Computed values

Formula	Symmetry	System	Method	Result	expt.
Sn4O7	P42/m	gap: G0W0, wavelength: 589, thickness: 500	r2SCAN with independent particles and G0W0's gap, at 589 nm	refractive index n at 589 nm (below the direct band gap) 2.22; birefringence at 589 nm (if below the direct band gap) 0.258	-
Cs2RbKHf2Mo2N8	P21	-	HSE	theoretical lowest direct bandgap 2.87 eV; ρ_calc 5.36 g/cm3	-
LaAl3O6	C2/m	-	r²SCAN	V/N 11.8 Å^3/atom	-
ZrTa4N6(10-12) slab	P6322	-	r²SCAN	γ_surf 2.24 J/m2	-
TiNiPt2	P4/mmm	-	r²SCAN	ρ_calc 14.83 g/cm3; energy relative to competing phases -17 meV atom⁻¹; energy of cohesion 6.00 eV per atom; density of states at the Fermi energy 0.15 per eV per atom	-
MgWC2(01-12) slab	R-3m	-	r²SCAN	γ_surf 1.43 J/m2	-
KIrAs	P4/nmm	-	r²SCAN	bulk modulus K 25 GPa	-
zavaritskite (bismuthyl fluoride)	-	-	r2SCAN+rVV10	V/N 14.3 Å^3/atom	volume 14.66 Å³/atom (diffraction)